Q: What does r²SCAN+rVV10 give for trigonal ZrPbSi2Se6 in P312, No. 149?
A: The V/N is 26.9 Å3/atom.

Q: What does r²SCAN+rVV10 give for hexagonal BeLiP in P63mc, No. 186?
A: The V/N is 11.9 Å3/atom.
Experimentally, BeLiP (P4/nmm) has a volume of 13.15 Å³/atom (diffraction).

Q: What does r²SCAN+rVV10 give for orthorhombic IrBeSbS2 in Pca21, No. 29?
A: The V/N is 17.0 Å3/atom.

Q: What does DFT-r2SCAN give for hexagonal Nb5PS4 in P-6m2, No. 187?
A: The V/N is 15.7 Å3/atom.

Q: What does optB86b-vdW give for r-boron nitride in R3m, No. 160?
A: The V/N is 8.9 Å3/atom.
In experiments on BN (F-43m), the volume is 5.91 Å³/atom (diffraction).

Task: estimate the DFT-r2SCAN result for orthorhombic cobalt dioxide in Pnma, No. 62.
Answer: V/N 9.1 Å3/atom
In the lab, CoO2 (Cm) shows a volume of 10.12 Å³/atom (diffraction).

Q: What does revTPSS give for tetragonal AlInAg2Te4 in I-4, No. 82?
A: The V/N is 32.1 Å3/atom.

Task: estimate the DFT-r2SCAN result for triclinic InCdMg5NaO8 in P1, No. 1.
Answer: V/N 10.4 Å3/atom

Q: What does optB86b-vdW give for (SF3)(BF4) in F23?
A: The V/N is 19.8 Å3/atom.
In the lab, (SF3)(BF4) (Pnma) shows a volume of 13.77 Å³/atom (diffraction).

Q: What does DFT-HSE06 give for orthorhombic Ag3PTe4 in Pmn21, No. 31?
A: The V/N is 30.7 Å3/atom.

Task: estimate the r²SCAN+U result for monoclinic VAlCa2O6 in P21/c, No. 14.
Answer: V/N 10.3 Å3/atom

Q: What does r²SCAN+rVV10 give for monoclinic Zn4InO8N in P21, No. 4?
A: The V/N is 12.0 Å3/atom.

Task: estimate the DFT-r2SCAN result for tetragonal Au4ReTa4Mg3 in P4/mmm, No. 123.
Answer: V/N 17.5 Å3/atom

Task: estimate the DFT-HSE06 result for Be2BPN4 in I-4.
Answer: V/N 7.2 Å3/atom

Q: What does DFT-r2SCAN give for tetragonal Fe2Pr2O3Te2 in I4/mmm, No. 139?
A: The V/N is 19.2 Å3/atom.

Q: What does DFT-r2SCAN give for hexagonal Ti2CS in P63/mmc, No. 194?
A: The V/N is 12.5 Å3/atom.
As measured, Ti2CS (P63/mmc) has a volume of 12.49 Å³/atom (diffraction).

Task: estimate the DFT-r2SCAN result for Ni2Ga3 in P-3m1.
Answer: V/N 13.6 Å3/atom
Experimentally, it has a volume of 13.89 Å³/atom (diffraction).

Task: estimate the r²SCAN+rVV10 result for tetragonal lanthanum ditelluride in P4/nmm, No. 129.
Answer: V/N 31.8 Å3/atom
In the lab, it shows a volume of 31.74 Å³/atom (diffraction).

Task: estimate the DFT-HSE06 result for half-Heusler RhScTe.
Answer: V/N 20.4 Å3/atom

Q: What does DFT-r2SCAN give for cubic CdTi3O in Pm-3m, No. 221?
A: The V/N is 14.7 Å3/atom.

Task: estimate the DFT-HSE06 result for tetragonal osmium dioxide in P42/mnm, No. 136.
Answer: V/N 10.7 Å3/atom
In the lab, OsO2 (P42/mnm) shows a volume of 10.75 Å³/atom (diffraction).

Q: What does DFT-r2SCAN give for hexagonal yttrium mononitride in P63/mmc, No. 194?
A: The V/N is 15.0 Å3/atom.
As measured, YN (Fm-3m) has a volume of 14.50 Å³/atom (diffraction).

Task: estimate the DFT-r2SCAN result for Zn2GaAl in P4/mmm.
Answer: V/N 15.5 Å3/atom

Q: What does r²SCAN+U give for monoclinic chromium tantalate in P2/m, No. 10?
A: The V/N is 11.3 Å3/atom.

Q: What does DFT-PBEsol give for hexagonal NH4Ga3F9 in P63mc, No. 186?
A: The V/N is 10.8 Å3/atom.

Q: What does DFT-HSE06 give for orthorhombic SnTh3O8 in Pca21, No. 29?
A: The V/N is 13.9 Å3/atom.

Q: What does r²SCAN+rVV10 give for orthorhombic SiO4Se in Pna21, No. 33?
A: The V/N is 14.4 Å3/atom.

Task: estimate the r²SCAN+rVV10 result for orthorhombic GaNaSb4 in F222, No. 22.
Answer: V/N 31.8 Å3/atom

Q: What does r²SCAN+U give for cubic Cu3YO3 in Im-3, No. 204?
A: The V/N is 13.2 Å3/atom.

Q: What does rev-vdW-DF2 give for trigonal MoTa4In2Se10 in P-3m1, No. 164?
A: The V/N is 22.0 Å3/atom.

Task: estimate the DFT-r2SCAN result for FeNi2 in I41/amd.
Answer: V/N 10.9 Å3/atom

Task: estimate the DFT-r2SCAN result for hexagonal GaZnBa in P6/mmm, No. 191.
Answer: V/N 28.7 Å3/atom